Computed values

Crystal; Symmetry; measured; Method; Result
NaCo4F10; C2/c; -; r2SCAN+U; "density ρ 4.19 g/cm^3; energy relative to competing phases 39 meV/atom"
Co2P; P4/nmm; Co2P (Pnma): volume = 10.92 Å³/atom (diffraction); r2SCAN+rVV10; volume 10.7 Å^3/atom